Calculated properties

Experiment gives KF (Fm-3m) a highest zone-centre phonon of 185.8 cm⁻¹. At the PBEsol level, the potassium fluoride KF (Fm-3m, cubic) (remark: without LO-TO splitting) shows a highest optical phonon frequency at Γ of 179 cm-1.
Experiment gives CaS (Fm-3m) a highest zone-centre phonon of 232 cm⁻¹ (infrared spectroscopy). At the optB88-vdW level, oldhamite (CaS) (remark: without LO-TO splitting) shows a highest optical phonon frequency at Γ of 229 cm-1.
According to BEEF-vdW, monoclinic KLuW2O8 (remark: without LO-TO splitting) has a highest optical phonon frequency at Γ of 907 cm-1.
At the HSE06+D3 level, KNb3O8 (Cmcm) (remark: without LO-TO splitting) shows a highest optical phonon frequency at Γ of 1037 cm-1.
At the PBE+D3 level, osbornite (TiN) (remark: without LO-TO splitting) shows a highest optical phonon frequency at Γ of 538 cm-1.
At the PET-MAD, harmonic, on a structure that the potential relaxed and DFT didn't level, 1T-TiSe2 (remark: without LO-TO splitting) shows a highest optical phonon frequency at Γ of 321 cm-1.
Experimentally, GaTe (C2/m) has a highest zone-centre phonon of 283.8 cm⁻¹ (monoclinic, angle-resolved polarized Raman). At the revTPSS level, monoclinic GaTe (C2/m, monoclinic) (remark: without LO-TO splitting) shows a highest optical phonon frequency at Γ of 280 cm-1.
According to HSE06, 211 MAX phase Ta2AlC (remark: without LO-TO splitting) has a highest optical phonon frequency at Γ of 691 cm-1.